Computed values

* RbCoO2 [I-42d], transition: Néel: r²SCAN linear response Weiss constant θ from linear-response Jij -1179 K, linear-response magnon bandwidth W 194 meV, magnon velocity from linear response 59.4 km s⁻¹
* LiBaMn2As3 [Pmm2]: r2SCAN formation energy from the elements -0.69 eV atom⁻¹
* SnGaSr [P6_3/mmc, no. 194]: r2SCAN crystal density 5.38 g/cm³, decomposition energy (negative if stable) -15 meV per atom, energy of cohesion 3.27 eV atom⁻¹, density of states at the Fermi level 0.17 per eV per atom
* CoCsO2 [Cc, no. 9]: r²SCAN+U largest local moment 2.71 μ_B, saturation magnetic polarisation Js 0.00 T, lowest energy among non-FM spin configurations, referenced to FM -281 meV per magnetic atom [lab value: CoCsO2 (Cmce): ordered moment = 2.628 μB (for Co, 300 K, neutron powder diffraction)]
* HgAs2 [C2/m, no. 12]: rev-vdW-DF2 volume 24.8 Å³/atom
* MnZnO2 [P4_12_12, no. 92]: r²SCAN+U maximum altermagnetic spin splitting 0.24 eV, mean altermagnetic spin-splitting energy ⟨ΔE⟩ 0.024 eV, altermagnetic (AM) stabilisation energy ΔE = min(E_non-AM) − min(EAM) 13.8 meV per magnetic atom
* PaTh3O8 [R-3m, no. 166]: HSE06 formation energy from the elements -3.96 eV atom⁻¹
* Mn2ReO6 [P42/mnm]: r2SCAN theoretical band gap 0.00 eV
* La3CO2I3 [C2/m, no. 12]: r²SCAN+rVV10 crystal density 5.84 g/cm³, energy of cohesion 5.76 eV atom⁻¹
* GaInBa2O5 [Imma, no. 74]: r2SCAN shear modulus μ 54 GPa, E 139 GPa
* PbYNa [F-43m, no. 216]: r²SCANh formation energy from the elements -0.42 eV atom⁻¹
* CuNa3C4 [R-3m, no. 166]: r2SCAN crystal density 2.08 g/cm³, decomposition energy (negative if stable) 260 meV per atom, energy of cohesion 4.44 eV atom⁻¹
* LuTlCsF5 [P-1, no. 2]: PBE formation energy from the elements -3.14 eV atom⁻¹
* MnLaGe [P4/nmm, no. 129]: PBE crystal density 6.64 g/cm³, decomposition energy (negative if stable) 82 meV per atom, energy of cohesion 4.45 eV atom⁻¹, density of states at the Fermi level 0.47 per eV per atom
* Cu7Li2S6 [P3m1, no. 156]: r2SCAN total magnetic moment per atom 0.00 Bohr magnetons per atom
* InLuBa2Se5 [Cmc2_1, no. 36]: r²SCAN+rVV10 crystal density 6.04 g/cm³, decomposition energy (negative if stable) -5 meV per atom, energy of cohesion 4.70 eV atom⁻¹